Calculated properties

| compound | space group | system | theory | remark | computed band gap [eV] | observed |
|---|---|---|---|---|---|---|
| Au2Ag2Ga | C2/c | - | HSEsol | - | 0.0 | - |
| beta-PtO2 | - | (001)-oriented surface, d_slab = 6.3 Å | HSE06 | doubtful | 0.5 | PtO2 (P-3m1): band gap 1.8 eV (nanostructure, quoted from Jin et al.) |
| Hf2S3 | - | slab model of the (010) surface, thickness ~11 Å, Te replacing the outermost S atoms | PBEsol | - | 0.0 | - |
| PdBr3 | C2/m | 2D form, 2 layers thick | HSE06+D3(BJ) | - | 0.0 | - |
| Tl2Pd | I4/mcm | (101)-oriented surface, d_slab = 10.9 Å | HSE06 | - | 0.0 | bulk Tl2Pd (C16, I4/mcm): band gap 0 eV (a metal, no gap) |
| Ag3RbTe2 | C2/m | (110)-oriented surface, d_slab = 13.0 Å | HSE06 | - | 1.5 | - |
| HgBr2 | P-3m1 | - | HSE06+D3 | - | 2.7 | HgBr2 (Cmc21): optical gap 3.6 eV (from a Tauc plot, at an unstated temperature, by diffuse reflectance) |
| HgZn5Se6 | P1 | - | HSE06+D3(BJ) | - | 1.3 | - |
| Pb4MgS2Se3 | R3m | (11-20)-oriented surface, d_slab = 4.2 Å | HISS+SOC | doubtful: the cells may differ in a second way, such as a distortion that only some of them made, so their differences needn't come from the stated change | 2.4 | - |
| Ga2SnBi2 | I4/mmm | (101) surface, 3.7 Å film | HISS | - | 0.0 | - |
| InAg2Zr | Fm-3m | - | HISS | - | 0.0 | - |
| PbIn2HgCl4 | C2/m | (010)-oriented surface, d_slab = 6.5 Å | PBEsol | - | 1.3 | - |